Calculated properties

formula, space group, functional, remark, volume per atom [Å3/atom], experiment
Au7CuAl2, "I4/mmm, no. 139", DFT (PBEsol), -, 17, -
Mg3MnO4, "I4/mmm, no. 139", DFT (PBEsol), not the ground state, 10, -
Hg3SeTe2, "Cm, no. 8", optB88-vdW, -, 34, -
Cu3Au5, "Amm2, no. 38", DFT (r2SCAN), -, 15, -
Fe8Ni2InGa3, "Pm, no. 6", PET-OMat-S (machine-learned potential), -, 13, -
Li2GeS3, Imm2, DFT (PBEsol), -, 20, -
alpha-YSF, -, DFT (PBEsol), -, 16, YSF (P63/mmc): volume = 19.88 Å³/atom (diffraction)
La4Co3PdGe4N4, "I-42m, no. 121", PET-OMat-S (machine-learned potential), -, 16, -